First-principles data

Q: What does HSE06 give for tetragonal MgRh2NiC (P4/mmm, #123) (biaxially strained by -0.8% in the (110) plane)?
A: The calculated bandgap energy is 0.00 eV.

Task: estimate the evGW0@r2SCAN result for rhombohedral ordered W0.5Mo0.5Te2 (R3m, #160).
Answer: calculated bandgap energy 1.29 eV

Q: What does HISS give for Ba2La2O2S3 (C2/m) (on the lattice of Sr2La2O2S3)?
A: The calculated bandgap energy is 3.63 eV.

Q: What does HSE06 give for monoclinic ordered Si1.5Ge0.5C3 (Cm, #8) (+1.5% (100) biaxial strain, out-of-plane dimension fixed)?
A: The calculated bandgap energy is 1.49 eV.

Q: What does PBEsol give for orthorhombic AgCuSb2 (Amm2, #38)?
A: The calculated bandgap energy is 0.00 eV.

When TaNO (P21/c) is measured, the optical gap is 2.4 eV (at an unstated temperature, by diffuse reflectance).
Q: What does r2SCAN give for β-TaNO (P21/c, #14)?
A: The calculated bandgap energy is 2.34 eV.

Task: estimate the HSE06+D3(BJ) result for trigonal HfPbSe3Te (P3m1, #156) (+2.4% (0001) biaxial strain, out-of-plane dimension fixed).
Answer: calculated bandgap energy 0.00 eV

Task: estimate the HSE06 result for YAlO3 (P3m1) (-3% biaxial strain in the (0001) plane, other dimensions held).
Answer: calculated bandgap energy 4.90 eV

Q: What does evGW0@r2SCAN give for monoclinic Mg3Hg2Se3Te2 (Cm, #8)?
A: The calculated bandgap energy is 1.49 eV.

When unstrained LiTaO3 (R3c) is measured, the band gap is 4.7 eV.
Task: estimate the TASK result for ferroelectric LiTaO3 (R3c, #161) (biaxially strained by +0.8% in the (10-10) plane).
Answer: calculated bandgap energy 4.87 eV

Q: What does LDA give for TiVRhGa (F-43m)?
A: The calculated bandgap energy is 0.00 eV.

When unstrained CuNbO3 (C2/m) is measured, the band gap is 2.0 eV.
Q: What does r2SCAN give for monoclinic CuNbO3 (C2/m, #12) (biaxially strained by -1% in the (001) plane)?
A: The calculated bandgap energy is 1.29 eV.

Experimentally, unstrained KSnSb (P63mc) has an optical gap of 0.54 eV (from a Tauc plot for an indirect gap, at an unstated temperature, by diffuse reflectance).
Task: estimate the HSE06 result for trigonal KSnSb (P3m1, #156) (in the unit cell of RbSnSb).
Answer: calculated bandgap energy 0.57 eV

Task: estimate the HSE06 result for monoclinic Cd2Zn3Se3TeS (Cm, #8).
Answer: calculated bandgap energy 1.39 eV

Task: estimate the HSE06 result for Cu2ZnGeTe4 (I-42m).
Answer: calculated bandgap energy 0.38 eV

Task: estimate the PBE0 result for HfZr2TiO8 (Cmm2).
Answer: calculated bandgap energy 4.95 eV

Q: What does evGW0@r2SCAN give for trigonal InGa2AlP4 (P3m1, #156) (in the unit cell of InGa2AlAs4)?
A: The calculated bandgap energy is 1.70 eV.

Q: What does r2SCAN give for ZrSiC2 (P63mc) (-1.5% biaxial strain in the (0001) plane)?
A: The calculated bandgap energy is 1.04 eV.

Q: What does PBE0 give for monoclinic Sr4GeSI2 (P2/m, #10)?
A: The calculated bandgap energy is 1.29 eV.

Q: What does optB88-vdW give for monoclinic Ba2YAu5S6 (C2/m, #12)?
A: The calculated bandgap energy is 0.64 eV.

Experiment gives unstrained SnO2 (P42/mnm) a band gap of 3.5 eV (approximate).
Q: What does CAM-B3LYP give for orthorhombic SnO2 (Pbca, #61) (biaxially strained by +1.5% in the (001) plane) (remark: doubtful: this method may have relaxed the cell to another structure than the given one)?
A: The calculated bandgap energy is 5.33 eV.

Q: What does HSE06+D3 give for SeOF2 (P21/m) (at 4 GPa)?
A: The calculated bandgap energy is 5.37 eV.

Task: estimate the r2SCAN result for ZnAl2O4 spinel (Fd-3m, #227) (-2.25% [110] uniaxial strain).
Answer: calculated bandgap energy 4.74 eV

Q: What does DD-r2SCANH give for hexagonal ordered In1.5Al0.5O3 (P-6m2, #187)?
A: The calculated bandgap energy is 3.62 eV.